Calculated properties

- B2 CsF: DFT-PBEsol density ρ 5.477 g/cm3, average nearest-neighbor distance ⟨dNN⟩ 3.104 Å, lattice parameter a 3.585 Å, ⟨dNN⟩ (F site, 8-fold coordination) 3.104 Å [experimental value: CsF (Fm-3m): density 4.64 g/cm³ (single crystal)]
- atokite (Pd₃Sn): PET-OMAD-S (machine-learned potential) (remark: without LO-TO splitting) highest Γ-point phonon frequency 203 cm-1
- TiZr₂O₆ (space group Immm): r2SCANh calculated Eg^dir 2.997 eV
- CsKHfF₆ (space group P3m1): GW (G₀W₀@PBE) calculated E_gap 10.62 eV
- zinc-blende GaAs (space group F-43m): DFT-r2SCAN formation energy -0.46 eV/atom [experimental value: formation enthalpy -71 kJ/mol (298 K)]
- InAl₂NAs₂ (space group I4̄m2): PET-OMat-S (machine-learned potential) formation energy -0.35 eV/atom
- Sr2TiRuO6 (space group P4/mmm), +0.75% biaxial strain in the (001) plane: DFT (LDA) mean density of states in a window of roughly ±0.2 eV centred on EF 0.368 states/eV per atom
- SnMgS₂ (space group P4mm), at p = 3 GPa: PBE+D3(BJ) mean atomic volume 21.1 Å³ per atom
- Pb₃GeSn₂ (space group P3m1): DFT-PBE formation energy 0.17 eV/atom
- rock-salt ZrC: DFT-PBE mean atomic volume 13.0 Å³ per atom [experimental value: volume 12.98 Å³/atom (298 K, diffraction)]
- Ag₂PbGeO₄ (space group P3̄m1), at p = 4 GPa: DFT-PBEsol mean density of states in a window of roughly ±0.2 eV centred on EF 0.349 states/eV per atom
- polar orthorhombic HfO₂ (space group Pca2₁), biaxial ε∥ = -3.6%, (001) plane: RPBE calculated Eg^dir 4.346 eV [experimental value: unstrained HfO2 (monoclinic, P21/c): smallest direct gap 5.61 eV (powder, 300 K, diffuse reflectance)]